{"compound": "pyrochlore Ca2Ir2O7", "method": "r²SCAN", "largest atomic moment [μB]": 0.19, "magnetisation [T]": 0.08, "size of the spin polarisation at Fermi level [%]": 51, "lead of parallel spins over the best other order [meV per magnetic atom]": 4}
{"compound": "Cs2Ge2O3", "space_group": "I2_13, no. 199", "method": "r2SCAN+rVV10", "density [g/cm³]": 4.91, "energy above competing phases [meV/atom]": 56, "cohesive energy [eV/atom]": 4.22}
{"compound": "In4Sn2Bi", "space_group": "I4/mmm, no. 139", "method": "r²SCAN", "volume [Å³ per atom]": 27.8}
{"compound": "NiTi2O5", "space_group": "Cmcm, no. 63", "method": "r2SCAN+U, with HSE06's ε∞", "static dielectric constant": 23.0}
{"compound": "BaNdMgTaO6", "space_group": "P2_1, no. 4", "method": "HSE", "remark": "4f levels left out", "calculated band gap [eV]": 5.78}
{"compound": "Rb4Sr3Bi(CO3)4SF3", "space_group": "Pmm2, no. 25", "method": "HSE06 with spin-orbit coupling", "band gap with spin-orbit coupling in HSE06 [eV]": 0.39, "spin splitting at the valence edge in HSE06 [meV]": 342, "linear coefficient of the valence edge's spin splitting in HSE06 [eV Å]": 5.63, "share of Rashba's pattern in the valence edge's spins in HSE06 [%]": 62, "share of the valence edge's spins on one axis in HSE06 [%]": 99, "overall share of the valence edge's spins on one axis in HSE06 [%]": 99}
{"compound": "Sc3CdC", "space_group": "Pm-3m, no. 221", "method": "r²SCAN", "remark": "the magnetic order is undecided", "net magnetic moment [μB per atom]": 0.16}
{"compound": "(211) Cd2SnSiAs4 surface", "space_group": "I-4, no. 82", "method": "r2SCAN+rVV10", "surface energy [J/m²]": 0.79}
{"compound": "Mg2MnAu3Sb3", "space_group": "Imm2, no. 44", "method": "r²SCAN", "formation energy [eV per atom]": -0.39}
{"compound": "Na3Ca4(PO4)3(TeO3)", "space_group": "P6_3, no. 173", "method": "HSE", "calculated band gap [eV]": 6.25}
{"compound": "BaSrScGaO5", "space_group": "C2", "method": "r²SCAN", "density [g/cm³]": 5.25, "energy above competing phases [meV/atom]": 10, "cohesive energy [eV/atom]": 5.82}
{"compound": "(10-11) LiPd2Be15 surface", "space_group": "P-6m2, no. 187", "method": "r²SCAN", "surface energy [J/m²]": 2.11}
{"compound": "ScSnS3", "space_group": "R-3, no. 148", "method": "r2SCAN+rVV10, without spin-orbit coupling, averaged at 300 K, over all directions", "mean hole mass [mₑ]": 0.95}
{"compound": "Cs2InGaTe4", "space_group": "C2/c, no. 15", "method": "r2SCAN+rVV10", "formation energy [eV per atom]": -0.91}
{"compound": "SrV2O5", "space_group": "Pmmn, no. 59", "method": "HSE", "remark": "without scattering by spins", "lattice thermal conductivity along a at 300 K by the Boltzmann equation in HSE06 [W/(m K)]": 8.63, "lattice thermal conductivity along b at 300 K by the Boltzmann equation in HSE06 [W/(m K)]": 6.46, "lattice thermal conductivity along c at 300 K by the Boltzmann equation in HSE06 [W/(m K)]": 4.08, "mean lattice thermal conductivity with one isotope of each element at 300 K by the Boltzmann equation in HSE06 [W/(m K)]": 6.41, "lattice thermal conductivity in its best direction at 300 K by the Boltzmann equation in HSE06 [W/(m K)]": 8.63}
{"compound": "SrCu2O4", "space_group": "Cmmm, no. 65", "method": "HSE", "net magnetic moment [μB per atom]": 0.00}
{"compound": "LaSnTe", "space_group": "P4/nmm", "method": "r2SCAN+rVV10", "shear modulus [GPa]": 28, "Young's modulus [GPa]": 71}
{"compound": "AlBO3", "space_group": "Cc", "method": "r²SCAN", "electronic permittivity by r2SCAN": 2.64}
{"compound": "(110) CoO2 surface", "space_group": "Pbcn, no. 60", "method": "r²SCAN", "work function [eV]": 6.56}
{"compound": "TbNbO4", "space_group": "C2/c, no. 15", "method": "r²SCAN", "volume [Å³ per atom]": 12.4, "observed": "volume 12.99 Å³/atom (296 K, diffraction)"}
{"compound": "TaOCl3", "space_group": "P2_1/m, no. 11", "method": "r2SCAN+rVV10", "density [g/cm³]": 4.07, "cohesive energy [eV/atom]": 5.05}
{"compound": "Cs2LiCu5Se6", "space_group": "P42/nnm", "system": "wavelength: 555, thickness: 200", "method": "GGA-PBEsol", "least plasma energy over polarisations [eV]": 2.05, "ratio of the second-greatest to the greatest of the three principal plasma energies": 1, "reflectance at 555 nm [%]": 8, "plasmonic quality −ε1/ε2 at 555 nm": 0.00, "lightness L*": 37, "redness a*": 19}
{"compound": "CuAsTeSe", "space_group": "Pnma, no. 62", "method": "r2SCAN+rVV10", "net magnetic moment [μB per atom]": 0.00}
{"compound": "Na2PdH2", "space_group": "I4/mmm, no. 139", "method": "r²SCAN", "net magnetic moment [μB per atom]": 0.00}
{"compound": "Mg6Pt3Sn", "space_group": "P4/mmm, no. 123", "method": "r²SCAN", "volume [Å³ per atom]": 17.9}
{"compound": "AlGe2Si2As", "space_group": "P3m1", "method": "r2SCAN with spin-orbit coupling", "valley splitting of the valence edge in r2SCAN [meV]": 0.000}
{"compound": "thoreaulite (SnTa2O6)", "method": "HSE", "calculated least direct gap [eV]": 3.09}
{"compound": "B2 NiAl", "space_group": "Pm-3m, no. 221", "method": "r2SCAN, from the Fermi surface", "mean plasma frequency [eV]": 7.34}
{"compound": "Sc2TeSe2", "space_group": "Immm, no. 71", "method": "AMSET without the carriers' screening of phonons (r2SCAN's bands fitted to HSE06's, with spin-orbit coupling)", "share of polar phonons in the pure crystal's scattering of electrons at 300 K [%]": 92, "ratio of the best axis's peak power factor with electrons at 300 K by AMSET to the worst axis's at that doping": 1.8, "peak power factor with electrons at 300 K by AMSET along the best axis [μW/(cm K²)]": 16.0, "conductivity with 10¹⁹ electrons per cm³ at 300 K by AMSET [S/cm]": 88, "mobility with 10¹⁹ electrons per cm³ at 300 K by AMSET [cm²/(V s)]": 55}
{"compound": "TlBiTe2", "space_group": "R-3m, no. 166", "method": "r2SCAN+rVV10", "shear modulus [GPa]": 20, "Young's modulus [GPa]": 51}
{"compound": "Cs2NaAlBi2", "space_group": "Ibam", "system": "temperature: 300", "method": "Boltzmann equation in PET-MAD, on a structure that the potential relaxed and DFT didn't", "mean lattice thermal conductivity at 300 K by the Boltzmann equation in a learned potential [W/(m K)]": 0.90, "lattice thermal conductivity in its best direction at 300 K by the Boltzmann equation in a learned potential [W/(m K)]": 1.50, "lattice thermal conductivity in its worst direction at 300 K by the Boltzmann equation in a learned potential [W/(m K)]": 0.42, "ratio of the best direction's lattice thermal conductivity to the worst's at 300 K by the Boltzmann equation in a learned potential": 3.57, "mean lattice thermal conductivity with one isotope of each element at 300 K by the Boltzmann equation in a learned potential [W/(m K)]": 0.90, "mean width of the phonons, as a share of their frequency, at 300 K by the Boltzmann equation in a learned potential [%]": 1.85}
{"compound": "K2TlY2ScS6", "space_group": "C2/m, no. 12", "method": "B3LYP", "calculated band gap [eV]": 3.43}